formula, space group, case, functional, remark, result, measured
hexagonal RhSnZr, P-62c, "Ir substituting for Rh (IrRh) (9-fold site), 1 in every 12 substituted", DFT-r2SCAN, -, lattice constant a 7.348 Å; lattice constant c 7.322 Å; mean distance from the doped site to its 9 nearest neighbours 2.774 Å; change in volume per atom 0.221 %, -
cubic CuPdScSn, F-43m, "Al substituting for Sn (AlSn), 1 in every 8 substituted", DFT-PBEsol, -, density of states within about 0.4 eV of the Fermi level 0.393 states/eV per atom, -
rhombohedral Sb₂Se₂Te, R-3m, "Pt substituting for Sb (PtSb), 1 in every 26 substituted", rVV10, -, substitution energy 0.57 eV, -
trigonal AlAsIn₅N₅, P3m1, "Ge substituting for Al (GeAl), 1 in every 4 substituted", DFT-r2SCAN, "doubtful: the moment doesn't fit the electron count, so bands are partly filled on this k-mesh", net spin moment of the cell 0.778 μB; largest spin moment on one atom 0.137 μB, -
Ba2OTe, P4/nmm, "Br substituting for O, 1 in 8", DFT-PBEsol, -, computed widest gap near the Fermi level 1.675 eV; computed gap between filled and empty levels 0.000 eV, "undoped Ba2OTe (P4/nmm): band gap = 2.93 eV (single crystal, optical absorption edge)"
monoclinic CsKO(001) surface, C2/m, 6.8-Å-thick slab, DFT-r2SCAN, -, electron affinity 0.95 eV, -
Ta2Nb4MoC7, R-3m, -, BEEF-vdW, doubtful: it includes the strain energy of another functional's geometry, formation energy -0.50 eV per atom, -
orthorhombic Ni₃Sr₂, Immm, -, BLYP, -, lowest optical phonon at the zone centre (negative if imaginary) 98.45 cm⁻¹, -
trigonal AsGa₄NP₂, P3m1, -, DFT-HSE06, -, computed band gap 0.00 eV, -
cubic MgPdRhSc(110) surface, F-43m, 8.9-Å-thick slab, BLYP, doubtful, density of states within about 0.2 eV of the Fermi level 0.490 states/eV per atom, -
monoclinic BaSe₄SrTi, P2₁/m, -, PBEsol+DMFT, -, largest lasting moment of a d shell in the paramagnet 0.034 μB; largest instantaneous moment of a d shell 1.463 μB, -
monoclinic Co₂ZnZr₂, C2/m, -, WC, -, computed band gap 0.00 eV, -
monoclinic AuMnSe₄, P2/m, -, PET-OMat-S (machine-learned potential), -, shear modulus (Hill average) 22.00 GPa; Young's modulus (Hill average) 52.16 GPa; Poisson's ratio (Hill average) 0.186, -
monoclinic AlMo₃NbW, Cm, -, PET-OMat-S (machine-learned potential), -, bulk modulus 207 GPa, -
orthorhombic Fe₄NiPt(110) surface, Pmmm, 8.3-Å-thick slab, DFT-HSE06, -, computed band gap 0.00 eV, -
Cd7ZnSe5Te3, P3m1, "neutral Cd vacancy (site 5 of 7), 48-atom cell", r²SCAN+D3(BJ), "doubtful: the moment doesn't fit the electron count, so bands are partly filled on this k-mesh", net spin moment of the cell 0.667 μB; largest spin moment on one atom 0.092 μB, -
tetragonal AlIr₆Nb₂Si₃, I4mm, -, MACE-MPA-0 (machine-learned potential), -, bulk modulus 276 GPa, -
half-Heusler MnRhSb(110) surface, -, 4.2-Å-thick slab, WC, doubtful: it includes the strain energy of another functional's geometry, surface energy 1.38 J/m², -
monoclinic ordered Sr₀.₂₅Ca₀.₇₅SnO₃, Pm, "neutral missing O atom (VO) (site 3 of 8), 40-atom host supercell, chemical potentials taken from the elemental phases", DFT-HSE06, -, formation energy 4.60 eV, -
monoclinic Cl₅Cs₂Tl₃, C2/m, -, DFT-HSE06, -, shortest distance between two atoms 3.084 Å, -
monoclinic Ca₂N₃Nb, C2/c, -, vdW-DF3-opt2, -, electron effective mass 0.51 electron masses, -
tetragonal AlMn₂Si, P4/mmm, -, PBEsol+DMFT, -, largest lasting moment of a d shell in the paramagnet 1.064 μB; largest instantaneous moment of a d shell 2.125 μB, -
monoclinic Cu₄SnZn₈, C2/m, "Hg substituting for Zn (HgZn) (14-fold site), 1 in every 16 substituted", DFT-r2SCAN, -, density of states within about 0.4 eV of the Fermi level 0.283 states/eV per atom, -
gurimite (Ba₃O₈V₂), -, "Mg substituting for vanadium (Mg_{V}), 1 in every 4 substituted", DFT-HSE06, -, computed widest gap near the Fermi level 2.113 eV; computed gap between filled and empty levels 1.903 eV; net spin moment of the cell 3 μB; largest spin moment on one atom 0.834 μB, "undoped Ba3O8V2 (R-3m): band gap = 3.57 eV (powder, UV-vis diffuse reflectance)"